Computed values

When Ba2Ag4Zn2SiGe in Pmn21 (2 + 2 superlattice) is calculated with M11-L, the density of electronic states g(E) within roughly 0.4 eV on either side of the Fermi level is 0.368 states/eV per atom.
When SnCu₄GeS₂Te₄ in Pmn2₁ (2:2 superlattice) is calculated with r²SCAN, the density of electronic states g(E) within roughly 0.4 eV on either side of the Fermi level is 0.275 states/eV per atom.
When Ag₄SiGeS₂Te₄ in Cm (2:2 superlattice) is calculated with GW (G0W0@r2SCAN), the computed energy band gap is 0.9 eV.
We ran GGA-PBEsol on CrMoP2 in P-6m2 (4 + 4 superlattice) and found that its density of electronic states g(E) within roughly 0.4 eV on either side of the Fermi level is 0.529 states/eV per atom.
We ran r²SCAN on Ga₂ZnCu₄Mn in P4/mmm (remark: doubtful: it includes the strain energy of another functional's geometry) and found that its E_f is -0.1 eV/atom.
When Co₃NiCa₂Sr₂ in Pmm2 (1:1 superlattice) is calculated with MACE-MPA-0 (machine-learned potential), the modulus of rigidity (Hill average) is 20.64 GPa, the Young's modulus (Voigt–Reuss–Hill average) is 51.93 GPa, the ω_max(Γ) of the simulation cell is 239.3 cm⁻¹, the isotropic Poisson ratio (VRH) is 0.258, the v_L (polycrystal) is 3.912 km/s and the shear sound speed (polycrystalline) is 2.234 km/s.
When wurtzite zinc(II) sulfide is calculated with BLYP+U, the incompressibility is 60 GPa. Experiment gives it a bulk modulus of 76 GPa (single crystal).
We ran PBEsol+DMFT on PdTlCsSe₂ in Imm2 and found that its highest long-lived on-site d-electron moment in the paramagnetic (PM) phase is 0.015 μB and its maximum short-time (τ = 0) d-shell moment is 0.799 μB.
We ran r²SCAN on Al₂AuKO₄ in P6̄m2 (1:1 superlattice) and found that its electron effective mass m* is 0.95 m₀.
We ran GGA-PBEsol on TiRh4ZnCdAl in P4/mmm (1 + 1 superlattice) and found that its density of electronic states g(E) within roughly 0.4 eV on either side of the Fermi level is 0.269 states/eV per atom.
When Sr2Fe2Bi2N in C2/m is calculated with GGA-PBEsol (remark: not the ground state), the ρ is 7.813 g/cm3, the mean nearest-neighbour distance is 2.277 Å, the unit cell dimension a is 11.87 Å, the lattice parameter b is 4.237 Å, the c-axis lattice parameter is 7.512 Å and the ∠(a, c) of the conventional cell is 126.0 deg.
We ran HISS on Hf2Zr2MnFe3 in P4/mmm (4 + 4 superlattice) (remark: doubtful: the cell isn't fully relaxed) and found that its computed energy band gap is 0.0 eV.
We ran PET-MAD-S 1.6 (machine-learned potential) on Au₂KFrTe₂ in P3̄m1 and found that its E_f is -0.7 eV/atom.
We ran DFT-LDA on Ta2Pd in I4/mcm and found that its density of electronic states g(E) within roughly 0.4 eV on either side of the Fermi level is 0.863 states/eV per atom.
When Bi₂CuFe₃Sb₂Te₄ in P1 (2:2 superlattice) is calculated with GGA-PBEsol (remark: not the ground state), the total magnetic moment per atom is 0.6 μB per atom.
We ran PET-MAD-S 1.6 (machine-learned potential) on GaMgTi in P6₃/mmc and found that its E_f is -0.2 eV/atom.